Experimentally, SiO2 (P3221) at ambient pressure has a volume of 12.55 Å³/atom (diffraction). We ran DFT-PBE on SiO$_2$ (P6$_3$22, No. 182) (pressurized to 6 GPa) and found that its V/N is 14.2 A^3/atom.
When BaSrTi2O6 (Fm-3m) (-1.5% uniaxial strain along [111]) is calculated with DFT-PBEsol, the V/N is 12.1 A^3/atom.
We ran DFT-PBE on AgCuO (Cmme, No. 67) (uniaxial strain ε = +2.4% along [001]) and found that its V/N is 15.8 A^3/atom.
When NaAgS (Pnma, No. 62) (pressurized to 4 GPa) is calculated with SevenNet-0 (machine-learned potential), the V/N is 18.2 A^3/atom.
We ran MACE-MPA-0 (machine-learned potential) on AlGa2Sb3 (P3m1) and found that its V/N is 29.8 A^3/atom.
When MoAg (Cmmm, No. 65) (uniaxial strain ε = +1.2% along [100]) is calculated with DFT-PBEsol, the V/N is 15.7 A^3/atom.
We ran PBE+D3(BJ) on Mo$_4$S$_3$Se$_2$Te$_3$ (P3m1, No. 156) and found that its V/N is 20.1 A^3/atom.
We ran RPBE on MgGa$_5$P$_4$ (R3m, No. 160) and found that its V/N is 23.0 A^3/atom.